Computed values

cubic GaCu2Zr (Fm-3m, No. 225), [111] axis strained uniaxially by -2.25% | SevenNet-0 (machine-learned potential) (remark: without LO-TO splitting) | highest zone-center phonon 189 cm-1
cubic SrNaP (F-43m, No. 216) | optB88-vdW (remark: without LO-TO splitting) | highest zone-center phonon 219 cm-1
monoclinic LiNaH4O2BrI (Pm, No. 6) | DFT (LDA) (remark: without LO-TO splitting) | highest zone-center phonon 3302 cm-1
tetragonal ThCs2Br5I (I4mm, No. 107), [100] axis strained uniaxially by -1.6% | DFT-PBEsol (remark: without LO-TO splitting) | highest zone-center phonon 191 cm-1
tetragonal CuCaO2 (P4/mmm, No. 123), [100] axis strained uniaxially by -1% | SevenNet-0 (machine-learned potential) (remark: without LO-TO splitting) | highest zone-center phonon 574 cm-1 [measured: CuCaO2 (infinite-layer, P4/mmm): highest zone-centre phonon = 573 cm⁻¹ (film, 300 K, infrared reflectivity)]
rhombohedral ZnHg6S2Se5 (R3m, No. 160), [0001], [1-100] shear strain component = +2.25% | DFT-r2SCAN (remark: without LO-TO splitting) | highest zone-center phonon 259 cm-1
monoclinic NiCo2Ru2 (P2/m, No. 10), -2% equibiaxial strain in (001) | DFT-r2SCAN (remark: without LO-TO splitting) | highest zone-center phonon 281 cm-1
orthorhombic SnCSi (Imm2, No. 44), +2.4% biaxial (001) strain at constant perpendicular cell length | DFT-r2SCAN (remark: without LO-TO splitting) | highest zone-center phonon 573 cm-1